DFT (r2SCAN) gives MgCuO2 (Pm, #6) a net moment of 0.25 μB per atom. rigid-ion Morse (force field) gives rutile SnO2 (+3.6% biaxial strain in the (001) plane) a volume of 12.6 Å³ per atom. Experiment gives unstrained SnO2 (P42/mnm) a volume of 11.91 Å³/atom (diffraction). hybrid DFT (HSE06) predicts that Y2InN3 (Immm, #71) has a calculated smallest direct gap of 2.591 eV. rigid-ion Morse (force field) gives ordered ZnSn0.5Si0.25Ge0.25O3 (R3, #146) (at 10 GPa) a volume of 9.6 Å³ per atom. MACE-MPA-0 (machine-learned potential) gives TiNiAl2 (I4/mmm) (+1.5% uniaxial strain along [001]) a volume of 13.8 Å³ per atom. DFT-PBE gives TiSiC2 (P63mc) a volume of 11.8 Å³ per atom. DFT-PBEsol gives ordered Sc0.125In0.5Al0.375N (Pm, #6) (on the lattice of ScGa4Al3N8) a mean electron mass of 0.25 electron masses. DFT-PBE gives ordered MgSn0.5Si0.5N2 (I-4, #82) (-0.8% uniaxial strain along [001]) a hole mass (harmonic mean over directions) of 1.076 m_e, an energy relative to the unstrained cell of 0.208 meV/atom and a uniaxial stress, positive in tension of -0.679 GPa. DFT (r2SCAN) predicts that WMo2ReS8 (P3m1, #156) (remark: doubtful: it includes the strain energy of another functional's geometry) has an energy of formation of -0.79 eV per atom. MACE-MPA-0 (machine-learned potential) predicts that Nb7NiSi8 (Pm, #6) has an energy of formation of -0.51 eV per atom. rVV10 predicts that MoReS4 (P-6m2, #187) has a density of states at the Fermi level of 0.891 states/eV per atom. MACE-MPA-0 (machine-learned potential) predicts that Pb4CdSnTe6 (P-3m1, #164) has a bulk modulus of 39 GPa. DFT (r2SCAN) predicts that PtAgCuAl (Pmmm) (-0.8% uniaxial strain along [010]) has a density of states within about 0.2 eV of the Fermi level of 0.344 states/eV per atom, a mean Fermi velocity of 7.746 10⁵ m/s, an energy relative to the unstrained cell of 0.207 meV/atom and a uniaxial stress, positive in tension of -0.272 GPa. HSE06@PBE gives ordered In0.25Ga0.25Al0.5N (P-42m, #111) (-1% uniaxial strain along [100]) a calculated band gap of 2.90 eV. rSCAN gives TiNbN2 (Pmm2, #25) a density of states within about 0.2 eV of the Fermi level of 0.589 states/eV per atom and a mean Fermi velocity of 2.867 10⁵ m/s. GW (G₀W₀@PBEsol) gives ScAlO3 (R32, #155) a calculated band gap of 6.94 eV.